compound & space group & case & method & atomic volume [Å³/atom] & measured \\
\hline
TiIr$_{2}$Ga & No. 139 & uniaxially strained by -1% along [001] & HSE06 & 14 & - \\
InGaS$_{3}$ & No. 169 & - & r2SCAN & 24 & - \\
PtCu$_{2}$Al$_{3}$ & No. 164 & - & PBEsol & 13 & - \\
montroydite (HgO) & Pnma & - & HSE06+D3 & 17 & volume = 16.07 Å³/atom (diffraction) \\
Sc3Fe2Mn6Ni & R-3m & - & PBEsol & 13 & - \\
InSbTe$_{2}$ & No. 227 & - & r2SCAN & 32 & - \\
C$_{4}$H$_{3}$N$_{3}$ & No. 7 & uniaxially strained by +4.5% along [001] & rVV10 & 11 & unstrained C4H3N3 (Pc): volume = 10.74 Å³/atom (158 K, diffraction) \\
MgHg$_{2}$ZnTe$_{4}$ & No. 115 & uniaxially strained by -1% along [001] & CHGNet 0.3.0 (machine-learned potential) & 34 & - \\
Pd$_{4}$AuIn & No. 12 & under biaxial strain of -1.6% in the (001) plane & PET-OMAD-S (machine-learned potential) & 15 & - \\
InAl$_{5}$B$_{2}$N$_{8}$ & No. 156 & - & PET-OMat-S (machine-learned potential) & 10 & - \\
Y4PtGa3 & Imm2 & at 2 GPa & r2SCAN & 23 & - \\
Y4Au2InGa & R-3m & - & MS0 & 24 & - \\
Li2O & Pnma & -1.5% biaxial strain in the (100) plane & PBEsol & 7 & unstrained Li2O (Fm-3m): volume = 8.18 Å³/atom (diffraction) \\
MgHfN2 & P3m1 & - & HSE06 & 12 & - \\
Nb$_{3}$Au & No. 223 & - & r2SCAN-L & 18 & volume = 17.66 Å³/atom (diffraction) \\
Ru4Ag2CuNi5 & Cm & Cm order with 44% unlike pairs & PET-OMat-S (machine-learned potential) & 13 & - \\
CaTl$_{2}$Bi$_{2}$ & No. 194 & - & HSE06 & 36 & - \\
LuScSi & No. 139 & - & PET-OMat-S (machine-learned potential) & 22 & - \\
Hf$_{2}$PtNiSi$_{4}$ & No. 6 & - & r2SCAN & 15 & - \\
ScGaTa$_{2}$O$_{8}$ & No. 8 & - & PBEsol & 13 & - \\
Mg4In4Ga & Cm & - & PBEsol & 22 & - \\
Ta5Fe & Cmmm & - & MACE-MPA-0 (machine-learned potential) & 17 & - \\
AgSbSe & Pnma & -0.8% uniaxial strain along [001] & PBEsol & 28 & - \\
LiAgBa2Te2F2 & P-4m2 & - & LDA & 23 & - \\